{"compound": "CuYS2", "space_group": "I-42d, No. 122", "method": "PBE0", "computed smallest direct gap [eV]": 3.388}
{"compound": "C2Si", "space_group": "P3m1, No. 156", "system": "biaxially strained by -2.4% in the (0001) plane", "method": "GW (G0W0 from PBE)", "computed band gap [eV]": 1.9}
{"compound": "CuAu-ordered In0.5Ga0.5Sb", "method": "SevenNet-0 (machine-learned potential)", "lowest optical phonon at the zone centre (negative if imaginary) [cm⁻¹]": 54.91}
{"compound": "Pb2HfZrO6", "space_group": "P4/mmm, No. 123", "system": "keeping the Pb2HfTiO6 lattice", "method": "DFT-PBEsol", "hole mass (harmonic mean over directions) [m_e]": 0.409}
{"compound": "CdI2", "system": "sheet, +1.6% biaxial strain in its plane", "method": "DFT-HSE06", "computed smallest direct gap [eV]": 3.751}
{"compound": "K2PbSnBr6", "space_group": "P4/m", "system": "at 4 GPa", "method": "GLLB-SC", "computed smallest direct gap [eV]": 1.026}
{"compound": "LiAlTe2", "space_group": "R-3m, No. 166", "method": "GW (G0W0 from PBE)", "computed smallest direct gap [eV]": 1.328}
{"compound": "PVSe4", "space_group": "P-6m2, No. 187", "method": "PBE+D3(BJ)", "volume [Å³ per atom]": 20}
{"compound": "CaCdSi2O6", "space_group": "C2/c", "method": "DFT (LDA)", "mean electron mass [electron masses]": 0.42}
{"compound": "Bi2Se2Te", "system": "2D form, in-plane strain: -1%, biaxial", "method": "MACE-MPA-0+D3(BJ) (machine-learned potential)", "energy relative to the unstrained cell [meV/atom]": 1.426, "mean in-plane stress, positive in tension [N/m]": -0.757}
{"compound": "TiCoNiSi6", "space_group": "I4mm, No. 107", "system": "uniaxial [100] strain of +4.5%", "method": "DFT-PBE", "volume [Å³ per atom]": 15}
{"compound": "rorisite (CaFCl)", "space_group": "P4/nmm, No. 129", "expt.": "volume = 17.23 Å³/atom (diffraction)", "method": "PET-MAD-S 1.6 (machine-learned potential)", "volume [Å³ per atom]": 17}
{"compound": "ordered Ge0.5Si0.5O2", "space_group": "Pc, No. 7", "system": "uniaxial [010] strain of +1%", "method": "HSE06@PBE", "computed smallest direct gap [eV]": 6.201}
{"compound": "InGa2AlO6", "space_group": "Cm, No. 8", "system": "uniaxial [100] strain of -1%", "method": "DFT-PBE", "volume [Å³ per atom]": 11}
{"compound": "Hf2Zr3Ti2N7", "space_group": "C2/m, No. 12", "system": "uniaxial [001] strain of -1%", "method": "DFT-PBEsol", "volume [Å³ per atom]": 11}
{"compound": "titanite (CaTiSiO5)", "space_group": "C2/c, No. 15", "method": "DFT-r2SCAN", "computed smallest direct gap [eV]": 3.561}
{"compound": "Mo2Cr3Ge3C", "space_group": "P63/mcm, No. 193", "method": "DFT-PBE", "largest spin moment on one atom [μB]": 1.320}
{"compound": "LuYO3", "space_group": "P3m1, No. 156", "system": "keeping the LaYO3 lattice", "method": "SevenNet-l3i5 (machine-learned potential)", "lowest optical phonon at the zone centre (negative if imaginary) [cm⁻¹]": 50.48}
{"compound": "InGa3S4", "space_group": "P3m1", "method": "DFT (LDA)", "remark": "doubtful", "mean electron mass [electron masses]": 0.55}
{"compound": "KEuAu2As2", "space_group": "P-3m1, No. 164", "method": "PET-OMat-S (machine-learned potential)", "remark": "without LO-TO splitting", "top optical phonon [cm⁻¹]": 165}
{"compound": "Zn5SSe2Te2", "space_group": "R3m, No. 160", "method": "Stillinger-Weber (force field)", "shear modulus (Hill average) [GPa]": 35.47, "Young's modulus (Hill average) [GPa]": 93.69, "elastic constant C11 [GPa]": 154.9, "elastic constant C12 [GPa]": 72.68, "elastic constant C13 [GPa]": 53.72, "elastic constant C33 [GPa]": 123.1}
{"compound": "Y2C2IBr", "system": "2D form, +1.5% in-plane uniaxial strain perpendicular to the shortest lattice vector", "method": "DFT-PBE", "remark": "doubtful", "work function [eV]": 4.6}
{"compound": "TaNbVN3", "space_group": "P-6, No. 174", "method": "DFT-PBEsol", "remark": "doubtful: it includes the strain energy of another functional's geometry", "energy of formation [eV per atom]": -1.3}
{"compound": "ordered Sn0.25Si0.75O2", "space_group": "Pmmm, No. 47", "method": "DFT-PBE", "computed band gap [eV]": 2.8}